Calculated properties

Q: What does r2SCAN meta-GGA give for trigonal Mg2CaP2O8 (P-3, no. 147) (remark: without LO-TO splitting)?
A: The highest-frequency Γ mode without LO–TO splitting is 1190 1/cm.

Task: estimate the HSE06 hybrid DFT result for NiCuTe (F-43m).
Answer: cell volume per atom 16 A^3/atom

Q: What does HSE06 hybrid DFT give for hexagonal B6P5N (P-62m, no. 189)?
A: The calculated E_g is 0.9 eV.

Task: estimate the HSE06 hybrid DFT result for monoclinic Hf2SiGe3N8 (C2/m, no. 12) (remark: doubtful: it includes the strain energy of another functional's geometry).
Answer: ΔH_mix relative to Si3Ge3N8 (R-3m) and Hf3Ge3N8 (R-3m) 110.5 meV/atom

Task: estimate the r2SCAN meta-GGA result for ScHfSn (P4/nmm).
Answer: calculated E_g 0.0 eV

Q: What does vdW-DF-cx give for tetragonal CuMnIr2Mg8 (P422, no. 89) (remark: not the ground state; doubtful: it includes the strain energy of another functional's geometry)?
A: The E_form is -0.1 eV per atom.

Q: What does HISS give for tetragonal Pd2TiSb (P4/mmm, no. 123)?
A: The calculated E_g is 0.0 eV.

Task: estimate the PET-MAD-S 1.6 (machine-learned potential) result for tetragonal Zn3La2Ca (P4/mmm, no. 123).
Answer: compression modulus 40 GPa

Task: estimate the GFN1-xTB (tight binding) result for 1T-NbSe2 (P-3m1, no. 164) (under 8 GPa) (remark: without LO-TO splitting).
Answer: highest-frequency Γ mode without LO–TO splitting 315 1/cm

Task: estimate the GGA-PBEsol result for CaCu2Si2 (Fmmm).
Answer: cell volume per atom 16 A^3/atom
In experiments on CaCu2Si2 (I4/mmm), the volume is 16.32 Å³/atom (diffraction).

Task: estimate the PET-MAD-S 1.6 (machine-learned potential) result for tetragonal HfK2BrI5 (I4mm, no. 107).
Answer: frequency of the lowest Γ-point optical mode (negative values denote imaginary frequencies) -37.50 1/cm

Q: What does PBEsol+SOC give for trigonal Ni2AlCu3 (P3m1, no. 156) (remark: doubtful)?
A: The net magnetic moment μ is 0.1 Bohr magnetons per atom.

Q: What does HSE06 hybrid DFT give for orthorhombic CdZn2S2Se (Cmc2_1, no. 36)?
A: The calculated E_g is 2.6 eV.

Task: estimate the r2SCAN+D4 result for rhombohedral KIF6 (R-3, no. 148).
Answer: average electron effective mass 2.51 m0

Q: What does LAK give for triclinic TaZrHf2Se2Te6 (P1, no. 1) (remark: doubtful: it includes the strain energy of another functional's geometry)?
A: The ΔH_mix relative to HfZrSeTe3 (Cm) and HfTaSeTe3 (Cm) is 5.172 meV/atom.

Q: What does BLYP give for tetragonal PdF4 (I4_1md, no. 109) (remark: doubtful: it includes the strain energy of another functional's geometry)?
A: The E_form is -1.1 eV per atom.

Task: estimate the GGA-PBEsol result for orthorhombic Al4RhRu3 (Cmmm, no. 65).
Answer: compression modulus 218 GPa

Q: What does GGA-PBEsol give for CaMg2AsP (P3m1) (1 + 1 superlattice)?
A: The E_form is -1.0 eV per atom.

Q: What does r2SCAN meta-GGA give for monoclinic InWO4 (P2_1/c, no. 14)?
A: The frequency of the lowest Γ-point optical mode (negative values denote imaginary frequencies) is 88.29 1/cm.

Task: estimate the GGA-PBEsol result for orthorhombic Al2Cd2O5 (Ima2, no. 46) (remark: doubtful).
Answer: mean high-frequency relative permittivity 4.352 and n_avg (long-wavelength limit, mean over directions) 2.086

Q: What does r2SCAN meta-GGA give for monoclinic VS (Cm, no. 8) (at the lattice parameters of NbS)?
A: The net magnetic moment μ is 1.0 Bohr magnetons per atom.

Q: What does DFT-LDA give for Sc2HfN2 (R-3m)?
A: The mean density of states in a window of roughly ±0.2 eV centred on E_F is 0.511 states/eV per atom.

Task: estimate the r2SCAN meta-GGA result for orthorhombic ZnRu2Y2 (Immm, no. 71) (+1.2% [010]/[100] shear strain).
Answer: average nearest-neighbour interatomic distance 2.676 Å, shortest Zn–neighbor distance in the first coordination shell 2.628 Å and longest Zn–neighbour distance in the first coordination sphere 2.644 Å

Task: estimate the r2SCAN meta-GGA result for tetragonal VGeP (I4mm, no. 107) (remark: without LO-TO splitting).
Answer: highest-frequency Γ mode without LO–TO splitting 317 1/cm